When In2Sc2AlN5 (R3m) (on the lattice of Y2Sc2AlN5) is calculated with optB86b-vdW, the theoretical direct gap E$_{g}$,dir is 1.409 eV.
When La6MoO12 (R-3) (+1.5% biaxial strain in the (10-10) plane, other dimensions held) is calculated with r²SCAN, the theoretical direct gap E$_{g}$,dir is 2.828 eV.
When HfPt3S8 (P-3m1) (on the lattice of TiPt3S8) is calculated with HSEsol, the theoretical direct gap E$_{g}$,dir is 1.709 eV.
We ran mBEEF on hexagonal InLuS$_{2}$ (P6$_{3}$/mmc) (with the lattice vectors of ScInS$_{2}$) and found that its theoretical direct gap E$_{g}$,dir is 2.105 eV.
When trigonal Ba$_{3}$Se$_{2}$Te (P-3m1) is calculated with B3LYP+SOC, the theoretical direct gap E$_{g}$,dir is 2.992 eV.
When rhombohedral TlRbO (R3m) is calculated with HSE, the theoretical direct gap E$_{g}$,dir is 2.475 eV, the G$_{Hill}$ is 11.02 GPa, the Hill Young's modulus E$_{H}$ is 28.89 GPa, the single-crystal elastic constant C11 is 44.42 GPa, the single-crystal elastic constant C12 is 24.52 GPa and the single-crystal elastic constant C13 is 10.50 GPa.
We ran HSE on cubic AuSrBaAs (F-43m) (with the lattice vectors of BaSrAuSb) and found that its theoretical direct gap E$_{g}$,dir is 1.333 eV.
We ran r²SCAN+D3(BJ)-ATM on Y2AlGaW2O12 (P-3) (on the lattice of Sc2AlGaW2O12) and found that its theoretical direct gap E$_{g}$,dir is 3.789 eV.
When tetragonal cadmium gallium sulfide (CdGa$_{2}$S$_{4}$) (I-4) (with the lattice vectors of ZnGa$_{2}$S$_{4}$) is calculated with B1WC, the theoretical direct gap E$_{g}$,dir is 3.349 eV. Experimentally, unstrained CdGa2S4 (thiogallate, I-4) has a smallest direct gap of 3.25 eV (300 K, forbidden transition, optical).
When trigonal Zn$_{5}$CdO$_{6}$ (P31m) is calculated with DD-RSH-CAM, the theoretical direct gap E$_{g}$,dir is 3.373 eV.
When triclinic SeICl (P1) is calculated with LDA (remark: doubtful: it relaxed to a cell whose proportions differ from the given one's by over 8%), the theoretical direct gap E$_{g}$,dir is 0.981 eV.
We ran GGA-PBEsol on tetragonal HgRbCsO$_{2}$ (I4mm) and found that its theoretical direct gap E$_{g}$,dir is 2.256 eV.
When rhombohedral AlLaF$_{6}$ (R-3) is calculated with GGA-PBEsol, the theoretical direct gap E$_{g}$,dir is 6.586 eV.
When tetragonal Al$_{3}$BN$_{2}$P$_{2}$ (P-4m2) is calculated with rev-vdW-DF2, the theoretical direct gap E$_{g}$,dir is 0.579 eV.
When rhombohedral strontium zincate (SrZnO$_{2}$) (R-3m) is calculated with PBEsol+D3(BJ), the theoretical direct gap E$_{g}$,dir is 2.415 eV. Measurements on SrZnO2 (Pnma) find a band gap of 3.95 eV (nanostructure, optical absorption edge).
We ran HSEsol on monoclinic Nb$_{2}$SrSe$_{6}$ (C2/m) and found that its theoretical direct gap E$_{g}$,dir is 1.175 eV.